DFT results

crystal	space group	case	theory	remark	result	measured
Na6Si2O7 (sodium pyrosilicate)	P2/c, No. 13	+1% biaxial strain parallel to (001)	HSE06	-	calculated smallest direct gap 5.127 eV	-
MgHg3SSe3	P3m1, No. 156	-	r2SCAN	-	average volume per atom 28 A^3/atom	-
Y8Pd	P-62m, No. 189	-	r2SCAN	-	N(E) within ~0.2 eV of E_F 1.193 states/eV per atom	-
Sc4Se3Te3	R-3m, No. 166	-0.75% biaxial strain parallel to (0001)	SCAN+rVV10	-	calculated smallest direct gap 1.244 eV	-
Pd6Ni2AgSn3	C2/m, No. 12	-	PBEsol	-	ΔH_f -0.4 eV atom⁻¹	-
Ag3AlGa2S6	P31c, No. 159	[11-20] axis strained uniaxially by +1.6%	PBEsol	-	average volume per atom 18 A^3/atom	-
HgCd5Se3Te3	Pm	-	LDA	doubtful: it includes the strain energy of another functional's geometry	ΔH_f -0.3 eV atom⁻¹	-
AgBiTe2 (silver bismuth telluride)	P4/mmm, No. 123	-	PET-OMAD-S (machine-learned potential)	-	average volume per atom 29 A^3/atom	AgBiTe2 (P-3m1): volume = 29.89 Å³/atom (diffraction)
Ca2Au5Al2	P4/mmm, No. 123	+0.5% biaxial strain parallel to (100)	BLYP	-	E_strain -0.025 meV atom⁻¹; half-trace of the in-plane stress tensor (compression negative) 0.131 GPa	-
LiFe2B2	I4/mmm, No. 139	in the unit cell of MgFe2B2	PBEsol	-	N(E) within ~0.4 eV of E_F 0.502 states/eV per atom; highest spin moment of any atom 1.620 Bohr magnetons; MAE (positive for easy axis) 0.092 meV atom⁻¹; MAE per unit volume (positive for easy-axis anisotropy) 1.511 MJ/m³; orbital moment of the most magnetic element 0.049 Bohr magnetons	-
Au7Ag2In2	C2/m, No. 12	[001] axis strained uniaxially by -0.5%	WC	-	N(E) within ~0.4 eV of E_F 0.305 states/eV per atom	-
C22H8NiO6S12	P21/c, No. 14	at 3 GPa	MACE-MPA-0+D3(BJ) (machine-learned potential)	doubtful: it relaxed to a cell whose proportions differ from the given one's by over 8%; without LO-TO splitting	highest-frequency Γ mode without LO–TO splitting 3253 cm⁻¹	-
MoSe3 (molybdenum triselenide)	Cmcm, No. 63	-	LDA	-	ΔH_f 0.0 eV atom⁻¹	-
CeWO4	C2/c	-	CHGNet 0.3.0 (machine-learned potential)	-	average volume per atom 13 A^3/atom	-
ScCoC	P42/mmc, No. 131	FM ordering	LDA	doubtful: it includes the strain energy of another functional's geometry	ΔH_f -0.4 eV atom⁻¹	-
Ni2AuCuN	P4/mmm, No. 123	-	PBEsol+DMFT	-	maximum long-time d-shell magnetic moment in the paramagnetic phase 0.146 Bohr magnetons; maximum equal-time d-shell moment 1.038 Bohr magnetons; m*/m_band 1.514	-